crystal, space group, system, method, calculated energy gap [eV], observed
orthorhombic RbH₂PO₄, Fdd2, -, r²SCAN, 6.03, -
rock-salt ZnO, Fm-3m, +4.5% biaxial strain in the (001) plane, HSE06@PBE, 2.11, "unstrained ZnO (phase not stated): band gap 3.37 eV (direct, bulk, approximate)"
RuMoN2, R-3m, at 4 GPa, GGA-PBEsol, 0.00, -
Sr₂HfZrO₆, I4/m, -, HSE, 5.36, -
BaAg2ZrTe4, Cmm2, at 4 GPa, HSE06@PBE, 1.41, -
In₃Al₂P₄Sb, P1, on the lattice of In3Al2As4Sb, HSE, 1.10, -
CuMnO2, P-1, at 3 GPa, r²SCANh, 1.70, -
Al₂NAs, P3m1, -, HSE, 0.00, -
PbCaHf₂O₆, P4/mmm, -, B3LYP, 4.88, -
GeSiO₄, Cmmm, at 6 GPa, GW (G₀W₀@PBE), 5.55, -
Ba3ZrTi2O9, Amm2, -, HSE, 3.71, -
W₃S₄Se₂, -, "two-dimensional (2D) nanosheet, +2.4% biaxial strain in its plane", GGA-PBEsol, 1.41, -
wurtzite LiF, -, +2% biaxial strain in the (0001) plane, PBE0@PBE, 10.51, "unstrained LiF (Fm-3m): band gap 13.6 eV (direct, at zone centre)"
TaNbAl₆, C2/m, C2/m order with 50% unlike pairs, r²SCAN+rVV10, 0.00, -
cubic CsO₄Cl, -, -, GW (G₀W₀@PBE), 8.54, -
Al3B5N8, Pmm2, at 6 GPa, rev-vdW-DF2, 2.78, -
K₄Cl₃Br, R-3m, +1% biaxial strain in the (0001) plane, PBE+D3, 4.44, -
GeSnO₂, Cmc2₁, on the lattice of CdSnO2, HSE06@PBE, 2.09, -
HfSSe, P-3m1, at 2 GPa, HSE06@PBE, 0.85, -
CdHgSe₂, P-4m2, -3% biaxial strain in the (001) plane, PBE0, 0.87, -
VMoN₂, P-6m2, +1% biaxial strain in the (0001) plane, GGA-PBE, 0.00, -
In₆AlAs₇, I-4m2, -, r²SCAN+rVV10, 0.39, -
BaSrTi₂O₆, Amm2, -, HSE, 3.48, "Ba0.5Sr0.5TiO3 (alloy, Pm-3m): optical gap 3.2 eV (film, spin-coated at 8000 rpm on Si(100), annealed 850 C, reflectance Tauc plot)"
ScAlO₃, R3c, +3% biaxial strain in the (0001) plane, HSEsol, 6.23, -
GeSi₂O₆, C222, -, HSEsol, 6.14, -
Fe₂PO₅, Imma, -, PBEsol+U, 0.00, -
GeSi₇, C2/m, -1.5% biaxial strain in the (010) plane, HSE06@PBE, 0.88, -
Ga4PAs3, I-42m, on the lattice of In4PAs3, r²SCAN, 0.00, "Ga4PAs3 (alloy, F-43m): band gap 1.72 eV (film, photoluminescence)"
Cd₂SeTe, P3m1, -, GGA-PBE, 0.17, -
CdHgO₂, P4/mmm, +1.5% biaxial strain in the (001) plane, GGA-PBE, 0.00, -
Fe2CoPtNi4, Pmm2, -, optB88-vdW, 0.00, -
Al₂CS, R3m, +1% uniaxial strain along [11-20], PBE0, 2.30, -